1. YPtSb in F-43m, V substituting for Y, 25% V: HSE (remark: doubtful: the step to a band edge, which was taken from another method's bands, may not hold here) calculated maximum gap around the Fermi energy 0.501 eV, calculated energy separation between the highest filled and lowest empty states 0.501 eV [observed: undoped YPtSb (F-43m): band gap = 0.16 eV (high-temperature resistivity)]